Simulation summary

crystal & symmetry & case & theory & remark & result & experiment \\
\hline
cubic AgCuNiSn(110) & F-43m & 8.7 Å slab & PBE & doubtful: it includes the strain energy of another functional's geometry & surface energy 0.66 J/m² & - \\
rhombohedral GeSb2S2Te2 & R3m & ultrathin sheet, 2 layers thick & HSEsol & doubtful: the step to a band edge, which was taken from another method's bands, may not hold here & CBM depth below vacuum 4.14 eV & - \\
monoclinic CoNi2Sn2S2 & C2/m & - & SevenNet-l3i5 (machine-learned potential) & - & isotropic aggregate V_S 1.918 km/s; elastic Debye temperature θ_D 252.2 K & - \\
monoclinic zirconium germanate (ZrGeO4) & P21/c & - & PBEsol & - & m_h* (harmonic average over directions) 1.059 m₀; VRH shear modulus G 114.6 GPa; VRH Young's modulus 294.5 GPa; highest Γ-point phonon frequency of the simulation cell 770.2 1/cm; Poisson's ratio from the Hill-averaged bulk and shear moduli 0.285; polycrystalline P-wave velocity 7.847 km/s & - \\
rhombohedral PbCdTe2 & R-3m & antimony replacing tellurium, site fraction 1/14 & LDA & - & near-Fermi-level density of states (DOS, window half-width ≈ 0.4 eV) 0.239 states/eV per atom & - \\
NiFe & C2 & (100) surface, 6.0 Å film & PBEsol & - & surface energy 2.39 J/m² & - \\
orthorhombic Mo2WAl & Imm2 & - & r2SCAN & - & density 10.81 g/cm³; ⟨d_NN⟩ 2.663 Å; unit-cell parameter a 3.180 Å; lattice parameter b 4.414 Å; unit cell dimension c 8.812 Å; mean Mo–neighbor distance (8 nearest neighbors) 2.701 Å & - \\
bcc cobalt & - & - & PBE & - & near-Fermi-level density of states (DOS, window half-width ≈ 0.4 eV) 1.440 states/eV per atom; spin polarization around the Fermi energy -79.32 %; largest on-site spin moment 1.762 Bohr magnetons & Co (Im-3m): ordered moment 1.7 μB (film, for Co) \\
monoclinic Hf2V2CN3 & C2/m & - & LDA & - & near-Fermi-level density of states (DOS, window half-width ≈ 0.2 eV) 0.494 states/eV per atom & - \\
monoclinic GaAl6As7 & Cm & neutral arsenic antisite on the aluminum site (site 3 of 6), 42-atom host supercell & HSE06@PBE & doubtful & theoretical maximum bandgap in the neighbourhood of the Fermi energy 0.680 eV & - \\
6R-TaS2 & R3m & neutral S vacancy (site 3 of 4), 24-atom cell & vdW-DF & - & near-Fermi-level density of states (DOS, window half-width ≈ 0.4 eV) 0.553 states/eV per atom & - \\
rhombohedral bismuth triiodide & R-3 & ultrathin sheet, 1 ML & r2SCAN+D3(BJ) & - & m_h* (harmonic average over directions) 1.563 m₀ & - \\
fcc calcium(110) & - & 5.9 Å slab & r2SCAN & - & surface energy 0.58 J/m² & - \\
marcasite iron ditelluride(001) & - & 3.9 Å slab & PBE & doubtful & surface energy 0.74 J/m² & - \\
monoclinic PtSSe & C2/m & antimony replacing sulfur, site fraction 1/12 & SevenNet-0 (machine-learned potential) & doubtful: it includes the strain energy of another functional's geometry & ΔE_sub -0.25 eV & - \\
orthorhombic Cs2PbCdBrCl5 & Pmmm & - & SevenNet-0 (machine-learned potential) & - & ΔE_f -1.54 eV/atom & - \\
rhombohedral GeCrTe3 & R-3 & ultrathin sheet, 1 ML & PBEsol & - & E_vac − E_VBM 4.84 eV & - \\
hexagonal ZnAg3 & P63/mmc & neutral oxygen interstitial defect, 24-atom cell, Ag-rich growth conditions & MACE-MPA-0 (machine-learned potential) & - & formation energy E_f -0.62 eV & - \\
Pt6CoNiGe4Si4 & Cm & - & PET-OMat-S (machine-learned potential) & - & ΔE_f -0.52 eV/atom & - \\
monoclinic GaAlO3 & C2/m & neutral aluminum antisite on the gallium site, 30 atoms per supercell, pure elements as reference & PBEsol & - & formation energy E_f -2.88 eV & - \\
hexagonal Ta2NbN3 & P-6m2 & oxygen replacing nitrogen (next to 3 Nb and 3 Ta), site fraction 1/12 & PBE & - & unit-cell parameter a 2.954 Å; unit cell dimension c 8.702 Å; avg. dopant–NN distance (6 neighbors) 2.262 Å; change in average atomic volume 0.208 % & - \\
marcasite-type osmium diphosphide(010) & Pnnm & 17.7 Å slab & revTPSS & - & E_vac − E_VBM 5.49 eV & - \\
tetragonal ordered Ti0.5Zr0.5N(110) & P4/mmm & 11.0 Å slab & r2SCAN+SOC & - & vacuum work function 2.30 eV & - \\
rhombohedral Ag2Ti3TeP6O24 & R3 & - & PBEsol & - & ΔE_f -2.22 eV/atom & - \\